DFT results

* Sc3BTl (Pm-3m): PET-OMAD-S (machine-learned potential) (remark: without LO-TO splitting) highest Γ-point phonon frequency 439 cm⁻¹
* rock-salt tantalum carbide, -0.5% biaxial strain in the (001) plane: DFT-r2SCAN (remark: without LO-TO splitting) highest Γ-point phonon frequency 558 cm⁻¹
* NaTl-type GaLi, -1% biaxial strain in the (001) plane: MACE-MPA-0 (machine-learned potential) (remark: without LO-TO splitting) highest Γ-point phonon frequency 341 cm⁻¹
* Ag₂Lu (I4/mmm, tetragonal): PET-OMAD-S (machine-learned potential) (remark: without LO-TO splitting) highest Γ-point phonon frequency 137 cm⁻¹
* ZnCa₂As₂ (I4/mmm, tetragonal): PET-OMat-S (machine-learned potential) (remark: without LO-TO splitting) highest Γ-point phonon frequency 319 cm⁻¹
* AlGaSb₂ (R3̄m, rhombohedral): DFT-PBEsol (remark: without LO-TO splitting) highest Γ-point phonon frequency 212 cm⁻¹
* BiPdMg (F4̄3m, cubic): DFT (LDA) (remark: without LO-TO splitting) highest Γ-point phonon frequency 206 cm⁻¹
* B4 zinc oxide, +2.25% uniaxial strain along [0001], other dimensions held: MACE-MPA-0 (machine-learned potential) (remark: without LO-TO splitting) highest Γ-point phonon frequency 488 cm⁻¹ [observed: unstrained ZnO (P63mc): highest zone-centre phonon 551.7 cm⁻¹ (single crystal, 10 K, inelastic neutron scattering)]
* BePd2 (I4/mmm): PET-OMAD-S (machine-learned potential) (remark: without LO-TO splitting) highest Γ-point phonon frequency 450 cm⁻¹
* scheelite-type lead molybdate: DFT-PBEsol (remark: without LO-TO splitting) highest Γ-point phonon frequency 860 cm⁻¹ [observed: highest zone-centre phonon 866 cm⁻¹ (powder, Raman)]
* beta-Sn (I41/amd), +4.5% biaxial strain in the (001) plane, other dimensions held: GFN1-xTB (tight binding) (remark: without LO-TO splitting) highest Γ-point phonon frequency 173 cm⁻¹ [observed: unstrained Sn (β-Sn, I41/amd): highest zone-centre phonon 132.5 cm⁻¹ (Γ5 mode, neutron scattering)]
* AlBP₂ (R3m, rhombohedral): DFT-PBEsol (remark: without LO-TO splitting) highest Γ-point phonon frequency 707 cm⁻¹
* wurtzite aluminum nitride, +2% biaxial strain in the (0001) plane: DFT-PBEsol (remark: without LO-TO splitting) highest Γ-point phonon frequency 699 cm⁻¹ [observed: AlN (F-43m): highest zone-centre phonon 646 cm⁻¹ (film, infrared spectroscopic ellipsometry)]
* sphalerite zinc telluride, at 2 GPa: PET-OMAD-S (machine-learned potential) (remark: without LO-TO splitting) highest Γ-point phonon frequency 196 cm⁻¹ [observed: ZnTe (zinc blende, F-43m) at ambient pressure: highest zone-centre phonon 177 cm⁻¹ (single crystal, 300 K, off-resonance Raman)]
* SnCd₃Te₄ (P4/mmm, tetragonal): DFT-PBEsol (remark: without LO-TO splitting) highest Γ-point phonon frequency 129 cm⁻¹
* Ti₂WZrGe₄ (I4̄m2, tetragonal): PET-MAD-S 1.6 (machine-learned potential) (remark: without LO-TO splitting) highest Γ-point phonon frequency 313 cm⁻¹
* marcasite-type FeSe2 (Pnnm), -2% uniaxial strain along [001]: DFT-PBEsol (remark: without LO-TO splitting) highest Γ-point phonon frequency 338 cm⁻¹
* antifluorite magnesium stannide, +1% biaxial strain in the (001) plane: PET-OMat-S (machine-learned potential) (remark: without LO-TO splitting) highest Γ-point phonon frequency 208 cm⁻¹ [observed: unstrained Mg2Sn (antifluorite, Fm-3m): highest zone-centre phonon 221 cm⁻¹ (ceramic, 300 K, Raman spectroscopy)]
* In₂LiGe (Fm3̄m, cubic): DFT-PBEsol (remark: without LO-TO splitting) highest Γ-point phonon frequency 215 cm⁻¹
* rock-salt CsBr (Fm-3m): PET-OMAD-S (machine-learned potential) (remark: without LO-TO splitting) highest Γ-point phonon frequency 71 cm⁻¹ [observed: CsBr (Pm-3m): highest zone-centre phonon 76.39 cm⁻¹ (measured phonon dispersion)]
* TiWN (P3m1): DFT-PBEsol (remark: without LO-TO splitting) highest Γ-point phonon frequency 613 cm⁻¹
* PbZnY (F4̄3m, cubic): PET-OMAD-S (machine-learned potential) (remark: without LO-TO splitting) highest Γ-point phonon frequency 172 cm⁻¹
* Ga₄As₃Sb (I4̄2m, tetragonal): PET-OMAD-S (machine-learned potential) (remark: without LO-TO splitting) highest Γ-point phonon frequency 252 cm⁻¹
* AlNiCoTa (P4mm, tetragonal): DFT-PBEsol (remark: without LO-TO splitting) highest Γ-point phonon frequency 339 cm⁻¹
* RbSe3Cl (R3m): DFT-PBEsol (remark: without LO-TO splitting) highest Γ-point phonon frequency 294 cm⁻¹
* B2 CuSc: PET-OMAD-S (machine-learned potential) (remark: without LO-TO splitting) highest Γ-point phonon frequency 195 cm⁻¹
* AlB2-type TiB2 (P6/mmm): DFT-PBEsol (remark: without LO-TO splitting) highest Γ-point phonon frequency 902 cm⁻¹
* AgNi₂Si (Fm3̄m, cubic): PET-OMat-S (machine-learned potential) (remark: without LO-TO splitting) highest Γ-point phonon frequency 236 cm⁻¹
* Al2GaN3 (I4/mmm): DFT-PBEsol (remark: without LO-TO splitting) highest Γ-point phonon frequency 708 cm⁻¹
* zinc-blende aluminum arsenide, +1.5% uniaxial strain along [001]: DFT-PBEsol (remark: without LO-TO splitting) highest Γ-point phonon frequency 353 cm⁻¹ [observed: unstrained AlAs (zinc blende, F-43m): highest zone-centre phonon 363 cm⁻¹ (Raman)]
* HfTa₃C₄ (P4/mmm, tetragonal): DFT-r2SCAN (remark: without LO-TO splitting) highest Γ-point phonon frequency 636 cm⁻¹
* NbTa₂N₃ (R32, rhombohedral), +3.6% biaxial strain in the (0001) plane: DFT-PBEsol (remark: without LO-TO splitting) highest Γ-point phonon frequency 535 cm⁻¹